Simulation summary

Compound; Symmetry; System; Method; Remark; Result; measured
hexagonal BaGeSi3O9; P-6c2; -; DFT-r2SCAN; -; "phonon contribution to the Helmholtz free energy (T = 50 K) 91 meV per atom; phonon contribution to the Helmholtz free energy (T = 100 K) 90 meV per atom; phonon contribution to the Helmholtz free energy (T = 200 K) 83 meV per atom; phonon contribution to the Helmholtz free energy (T = 298 K) 69 meV per atom; phonon contribution to the Helmholtz free energy (T = 600 K) -3 meV per atom; phonon contribution to the Helmholtz free energy (T = 1000 K) -149 meV per atom"; -
tetragonal Al2CuAgS4; I-42m; -; DFT-HSE06; -; "high-frequency dielectric constant 5.28; refractive index n 2.30; birefringence magnitude 0.068; sub-bandgap reflectance 0.155; electronic polarizability 22.1 Å³ per formula unit"; -
orthorhombic AlInN2; Pna21; -; DFT-r2SCAN; -; "highest longitudinal piezoelectric constant e 1.20 C/m²; maximum longitudinal piezoelectric strain coefficient 5.4 pC/N; max. shear d coefficient 7.4 pC/N; magnitude of the hydrostatic piezoelectric strain constant 0.0 pC/N; longitudinal g_max 49.5 mV m/N; maximum piezoelectric coupling k² for the thickness mode 4.3 %"; -
WMo3S8; P-6m2; electrons; r2SCAN + SOC; The undoped crystal's own electrons and holes change the coefficient by 10 μV/K or more up to 10¹⁸ per cm³ at 900 K, and the second set's often at heavier doping and lower temperature too. Those values hang on the gap, and on giving electrons and holes the same relaxation time. r2SCAN usually makes a gap too narrow; "peak relaxation-time-normalized power factor at 300 K 27 ×10¹⁰ W/(m K² s); peak relaxation-time-normalized power factor at 600 K 56 ×10¹⁰ W/(m K² s); peak relaxation-time-normalized power factor at 900 K 80 ×10¹⁰ W/(m K² s)"; -
rhombohedral Sr2NI; R-3m; -; r2SCAN+rVV10; -; atomic volume 27 Å^3/atom; volume = 26.83 Å³/atom (diffraction)
rhombohedral W3Sc2Ba6O18; R-3m; temperature: 600 K; DFT-r2SCAN; -; "κ_lat (a axis) 2.1 W/m-K; lattice contribution to the b-axis thermal conductivity 2.1 W/m-K; c-axis phonon thermal conductivity kph 1.7 W/m-K"; -
barytocalcite BaCaC2O6; -; -; DFT-r2SCAN; -; "electron Fröhlich coupling constant 6.02; Fröhlich electron-phonon coupling parameter for holes 8.32; averaged LO-phonon energy ELO 46 meV"; -
orthorhombic SrGeOS; Pbcm; -; DFT-r2SCAN; -; "maximum phonon frequency 647 cm⁻¹; highest zone-centre LO frequency 647 cm⁻¹; mean phonon frequency 226 cm⁻¹; first-moment Debye temperature 433 K; largest phonon band gap 16 cm⁻¹; phonon zero-point energy EZP 41.9 meV per atom"; -